Calculated properties

When Li2PbGeS4 (I-42m) is calculated with r²SCANh, the calculated bandgap energy is 3.17 eV. As measured, it has a band gap of 2.41 eV (tetragonal).
We ran HSE06 on BaHgSe2 (Pmc21) and found that its calculated bandgap energy is 1.62 eV. Experiment gives it a band gap of 1.56 eV (optical diffuse reflectance spectroscopy).
When FeSi-type OsSi is calculated with PBE0, the lattice parameter along the a axis is 4.740 Å. Experiment gives OsSi (P213) a = 4.729 Å (cubic).
We ran BEEF-vdW on AgBiP2S6 (P-1) (remark: it relaxed far from the starting structure) and found that its lattice parameter along the a axis is 6.575 Å, its b-axis lattice constant is 7.581 Å, its lattice constant c is 9.986 Å, its lattice angle α is 95.08 deg, its β is 90.12 deg and its unit cell angle ∠(a, b) is 96.27 deg. Experimentally, it has a = 6.383, b = 7.144, c = 9.537 Å (single crystal, 298 K, single-crystal X-ray diffraction, on the paper's own axes).
We ran r2SCAN on orthorhombic CuFe2S3 and found that its spin magnetic moment of Fe is 3.25 μB. Experimentally, it has an ordered moment of 3.2 μB (orthorhombic cubanite, single crystal, for Fe, neutron diffraction).
When SrGa2S4 (Fddd) (geometry: r2SCAN) is calculated with HSE06 with spin-orbit coupling, the calculated smallest valence-to-conduction band separation at the same k-point is 3.99 eV.
We ran OFR2 on cubic SrF2 (Fm-3m) and found that its lattice parameter along the a axis is 5.758 Å. Measurements on it find a = 5.782 Å (C1 (fluorite or antifluorite type)).
When C15 NbCo2 is calculated with BLYP, the spin magnetic moment of Nb is 0.03 μB and the spin magnetic moment of Co is 0.20 μB.